First-principles data

formula; space group; system; method; remark; computed electronic band gap [eV]; experiment
Co1 Pt6 Sn1; P4/mmm; -; N12; -; 0.00; -
Al5 Ta1; R32; -; r2SCAN; -; 0.00; -
SiSb; R3m; -; HSE06; -; 0.55; -
Al6 Ba4 O12 Se1; I-43m; -; DD-r2SCANH; -; 5.26; -
Hg5 Se2 Te3; Immm; -; HSE06; -; 0.00; -
Hf2 K1 La1 O6; Amm2; pressure: 2.5 GPa; r2SCAN; -; 4.12; -
Co2 Ni1 Si3 Zr3; P3m1; -; BEEF-vdW; -; 0.00; -
Co5 Ga3; Cmmm; -; MS0; -; 0.00; -
In2 Mo1 O8 Sb1; Cmmm; -; TASK; -; 1.14; -
Ga1 Mn1 Sm1; P4/nmm; -; PBEsol+DMFT; 4f levels left out; 0.00; -
Al1 Nb1 Ni1 Ta1; F-43m; -; HSE06; -; 0.00; -
Al2 S1 Se1; -; ultrathin sheet; GLLB-SC; -; 3.52; -
Cu2 Mg1 Te4 Ti1; Amm2; -; PBEsol; -; 0.00; -
Co1 Ga1 Hf1 Rh1; F-43m; -; rMS-RPBEl; -; 0.00; -
Ag2 Bi1 Cl6 Na1; R3; pressure: 6 GPa; HSE06; -; 4.18; -
O3 Pb2; R-3; -; HSE06; -; 2.11; -
Pb6CdSnS8; P2/m; -; HSE06; -; 0.51; -
As2 Cs1 Mg3 P1 Zn1; Pmm2; -; HSE06; -; 1.80; -
Pt4 Sc5 Sn1; P4/mmm; uniaxially strained by +1.6% along [100]; SCAN; -; 0.00; -
O5 Ta2; P-1; -; GLLB-SC; -; 5.60; O5 Ta2 (Amm2): band gap = 4.0 eV (powder, diffuse reflectance)
D03-ordered Fe3Al; -; ε_biax = +2% in the (111) plane, all other strains zero; HSE06; -; 0.00; unstrained Fe3Al (Fm-3m): band gap = 0 eV (metallic, no gap)
Ba1 Ga1 Li1 Pd1; R3m; -; optPBE-vdW; -; 0.00; -
Br2 Co1 Cr1 S2; -; ultrathin sheet; HSE06; -; 1.40; -
Ta2PdNi3Al2; P3m1; -; HSE06; -; 0.00; -
Ir1 La2 O5; I4/m; -1.6% (100) biaxial strain; PBEsol; -; 0.00; -
C13H6Cl2N3O2; P21/c; -1.5% (001) biaxial strain; r2SCAN+D3(BJ); -; 0.85; -
K1 O1 Tl1; C2/m; uniaxially strained by -1.2% along [010]; evGW@r2SCAN; -; 2.43; -
Ir1 N1 V3; Pm-3m; -; LDA; -; 0.00; -
CuAg; P21/m; -; PBEsol; -; 0.00; -
Ga3AlN3P; R3m; -1.5% biaxial strain in the (0001) plane; HSE06; -; 0.85; -
C2 Si1 Zr1; R3m; -; r2SCAN+rVV10; doubtful: the gap is so narrow that the bands may be crossed or inverted; 0.09; -
Al2 Ni1 Sc1; Cmcm; -; r2SCAN; -; 0.00; -